{"compound": "TiPt2IrSi4", "space_group": "Pm", "method": "MACE-MPA-0 (machine-learned potential)", "remark": "without LO-TO splitting", "highest optical phonon frequency at Γ [cm^-1]": 368}
{"compound": "Cd3In", "space_group": "Pm-3m", "method": "DFT (r2SCAN)", "remark": "without LO-TO splitting", "highest optical phonon frequency at Γ [cm^-1]": 118}
{"compound": "cubic Laves phase lanthanum dialuminide", "space_group": "Fd-3m", "system": "pressure: 6 GPa", "method": "PET-OMAD-S (machine-learned potential)", "remark": "without LO-TO splitting", "highest optical phonon frequency at Γ [cm^-1]": 362}
{"compound": "tetragonal ThRu2Ge2", "space_group": "I4/mmm", "system": "+0.8% uniaxial deformation along [110]", "method": "DFT (r2SCAN)", "remark": "without LO-TO splitting", "highest optical phonon frequency at Γ [cm^-1]": 283}
{"compound": "hexagonal ZrWC2", "space_group": "P-6m2", "system": "biaxially strained by +2% in the (0001) plane", "method": "DFT-PBEsol", "remark": "without LO-TO splitting", "highest optical phonon frequency at Γ [cm^-1]": 672}
{"compound": "tetragonal MoSiC2", "space_group": "P-4m2", "method": "PET-OMat-S (machine-learned potential)", "remark": "without LO-TO splitting", "highest optical phonon frequency at Γ [cm^-1]": 684}
{"compound": "Sr2CP2Cl2", "space_group": "C2/m", "system": "-3% biaxial strain in the (001) plane", "method": "PW91", "remark": "without LO-TO splitting", "highest optical phonon frequency at Γ [cm^-1]": 1286}
{"compound": "orthorhombic AuSbSn2O6", "space_group": "Pmm2", "method": "MACE-MPA-0 (machine-learned potential)", "remark": "without LO-TO splitting", "highest optical phonon frequency at Γ [cm^-1]": 716}
{"compound": "tetragonal ordered Sr0.5Ca0.5SnO3", "space_group": "I-42m", "method": "MACE-MPA-0 (machine-learned potential)", "remark": "without LO-TO splitting", "highest optical phonon frequency at Γ [cm^-1]": 726}
{"compound": "tetragonal ScLi2", "space_group": "I4/mmm", "system": "constrained to the ScAg2 lattice", "method": "PW91", "remark": "without LO-TO splitting", "highest optical phonon frequency at Γ [cm^-1]": 399}
{"compound": "AlB2-type yttrium diboride", "space_group": "P6/mmm", "method": "DFT (r2SCAN)", "remark": "without LO-TO splitting", "highest optical phonon frequency at Γ [cm^-1]": 609}
{"compound": "hexagonal Li2AuP", "space_group": "P6_3/mmc", "system": "biaxially strained by +2.4% in the (0001) plane", "method": "DFT-PBEsol", "remark": "without LO-TO splitting", "highest optical phonon frequency at Γ [cm^-1]": 438}
{"compound": "InB2PAs2", "space_group": "P3m1", "method": "MACE-MPA-0 (machine-learned potential)", "remark": "without LO-TO splitting", "highest optical phonon frequency at Γ [cm^-1]": 580}
{"compound": "rhombohedral SnZrO3", "space_group": "R3m", "system": "biaxially strained by +0.5% in the (0001) plane", "method": "DFT-PBEsol", "remark": "without LO-TO splitting", "highest optical phonon frequency at Γ [cm^-1]": 574}
{"compound": "hexagonal ordered W0.5Mo0.5SSe", "space_group": "P-6m2", "system": "pressure: 2 GPa", "method": "PBE+D3(BJ)", "remark": "without LO-TO splitting", "highest optical phonon frequency at Γ [cm^-1]": 460}
{"compound": "orthorhombic ordered In0.5Al0.5P0.5Sb0.5", "space_group": "Pmm2", "system": "biaxially strained by -2% in the (001) plane", "method": "revPBE+D3(BJ)", "remark": "without LO-TO splitting", "highest optical phonon frequency at Γ [cm^-1]": 402}
{"compound": "KNbO3", "space_group": "Pm-3m", "system": "on the lattice of AgNbO3", "expt.": "unstrained KNbO3 (cubic, Pm-3m): highest zone-centre phonon 815 cm⁻¹ (1180 K, LO3 mode, IR reflectance)", "method": "revPBE", "remark": "without LO-TO splitting", "highest optical phonon frequency at Γ [cm^-1]": 476}
{"compound": "Ga4SnSiO10", "space_group": "Amm2", "method": "SevenNet-0+D3(BJ) (machine-learned potential)", "remark": "without LO-TO splitting", "highest optical phonon frequency at Γ [cm^-1]": 834}
{"compound": "Nb2CAl MAX phase", "space_group": "P6_3/mmc", "method": "DFT-PBEsol", "remark": "without LO-TO splitting", "highest optical phonon frequency at Γ [cm^-1]": 655}
{"compound": "PbSe", "space_group": "Cmcm", "system": "+1.2% uniaxial strain along [100]", "method": "DFT (LDA)", "remark": "without LO-TO splitting", "highest optical phonon frequency at Γ [cm^-1]": 146}
{"compound": "wurtzite zinc sulphide", "expt.": "ZnS (F-43m): highest zone-centre phonon 276.9 cm⁻¹ (inelastic neutron scattering at room temperature)", "method": "revPBE+D3", "remark": "without LO-TO splitting", "highest optical phonon frequency at Γ [cm^-1]": 354}
{"compound": "hexagonal ordered AlTe0.5Se0.5", "space_group": "P6_3mc", "method": "rev-vdW-DF2", "remark": "without LO-TO splitting", "highest optical phonon frequency at Γ [cm^-1]": 435}
{"compound": "trigonal PbSi7C8", "space_group": "P3m1", "method": "GFN1-xTB (tight binding)", "remark": "without LO-TO splitting", "highest optical phonon frequency at Γ [cm^-1]": 888}
{"compound": "HfMo3N4", "space_group": "P2/m", "method": "SevenNet-0 (machine-learned potential)", "remark": "without LO-TO splitting", "highest optical phonon frequency at Γ [cm^-1]": 657}
{"compound": "Ti4S7Se", "space_group": "R3m", "method": "DFT-PBE", "remark": "without LO-TO splitting", "highest optical phonon frequency at Γ [cm^-1]": 370}
{"compound": "GaAlBi2", "space_group": "P3m1", "system": "-1.6% uniaxial strain along [0001]", "method": "DFT-PBEsol", "remark": "without LO-TO splitting", "highest optical phonon frequency at Γ [cm^-1]": 286}
{"compound": "MgCd5Se6", "space_group": "P3m1", "method": "DFT (r2SCAN)", "remark": "without LO-TO splitting", "highest optical phonon frequency at Γ [cm^-1]": 298}
{"compound": "trigonal ordered GeS1.5Se0.5", "space_group": "P3m1", "system": "constrained to the Sn2S3Se lattice", "method": "MACE-MPA-0+D3(BJ) (machine-learned potential)", "remark": "without LO-TO splitting", "highest optical phonon frequency at Γ [cm^-1]": 292}
{"compound": "orthorhombic ordered Ge0.5Si0.5O2", "space_group": "Cmmm", "system": "biaxially strained by +1% in the (001) plane", "method": "DFT-PBEsol", "remark": "without LO-TO splitting", "highest optical phonon frequency at Γ [cm^-1]": 859}
{"compound": "Pb3Ti2SnO9", "space_group": "Cm", "method": "MACE-MPA-0 (machine-learned potential)", "remark": "without LO-TO splitting", "highest optical phonon frequency at Γ [cm^-1]": 794}
{"compound": "hexagonal NbFe6Sn6", "space_group": "P6/mmm", "method": "SevenNet-0 (machine-learned potential)", "remark": "without LO-TO splitting", "highest optical phonon frequency at Γ [cm^-1]": 263}
{"compound": "rock-salt InSe", "space_group": "Fm-3m", "expt.": "InSe (γ (3R), R3m): highest zone-centre phonon 225 cm⁻¹ (single crystal, A1 nonpolar mode, Raman scattering)", "method": "DFT (LDA)", "remark": "without LO-TO splitting", "highest optical phonon frequency at Γ [cm^-1]": 105}